Ag2CdSiSeTe3 in Cm, -2.4% biaxial strain in the (100) plane; r²SCAN; volume 29.2 Å³ per atom
Zr2HfC3 in Immm; GGA-PBEsol; volume 12.6 Å³ per atom
Ti3TaGa2N2 in P3m1; r²SCAN; volume 13.1 Å³ per atom
MgRh3B in Amm2; r²SCAN; volume 13.2 Å³ per atom
α-cristobalite GeO2 in P41212, +1.5% uniaxial strain along [100]; GGA-PBEsol; volume 15.0 Å³ per atom; vs experiment: unstrained GeO2 (P42/mnm): volume = 9.26 Å³/atom (diffraction)
Eu4SSe2Te in Cmmm; HSE; volume 30.6 Å³ per atom
La2Fe2Al2C in C2/m, biaxially strained by -0.8% in the (001) plane; DFT-LDA; volume 17.5 Å³ per atom
ordered Ba0.8Sr0.2Te in R-3m, ε_[0001] = +1.2%, uniaxial; MS-PBEl; volume 43.9 Å³ per atom
W2B in I4/mcm, biaxially strained by +0.75% in the (110) plane; GGA-PBEsol; volume 12.2 Å³ per atom; vs experiment: unstrained W2B (I4/mcm): volume = 12.26 Å³/atom (diffraction)
YWN3 in Ama2; PET-OMAD-S (machine-learned potential); volume 14.6 Å³ per atom
Cd2Si in Fm-3m; DFT-LDA; volume 20.9 Å³ per atom
MgHfO3 in C2/m; r²SCAN; volume 12.5 Å³ per atom
ordered CuInS0.5Te0.5Se in C2; MS1; volume 25.0 Å³ per atom
Ti2SiGe3 in P3m1; optB86b-vdW; volume 23.9 Å³ per atom
LaTaO4 in I4_1/a, biaxially strained by +1.2% in the (001) plane; r²SCAN; volume 14.3 Å³ per atom; vs experiment: unstrained LaTaO4 (Cmc21): volume = 13.63 Å³/atom (diffraction)
CsLiMnTe2 in I-4m2; GGA-PBEsol (remark: not the ground state); volume 31.0 Å³ per atom
layered LiMoO2 in R-3m; vdW-DF-cx; volume 9.0 Å³ per atom
CdHg5Te6 in P3m1, -1.6% uniaxial strain along [0001]; HSE; volume 35.1 Å³ per atom
TaHfV2N4 in Pmm2; HSE12s; volume 9.8 Å³ per atom
RbScTe2 in R-3m, ε_[1-100] = +0.5%, uniaxial; DFT-LDA; volume 31.5 Å³ per atom
SrRuP in P4/nmm, -0.8% biaxial strain in the (001) plane; HSE; volume 24.0 Å³ per atom
ordered LaRuSi0.75Ge0.25 in I4mm; GGA-PBEsol; volume 20.9 Å³ per atom
RbRhO2 in R-3m; LAK; volume 14.1 Å³ per atom
CdBe2Zn2Se5 in R3m; GGA-PBEsol; volume 21.2 Å³ per atom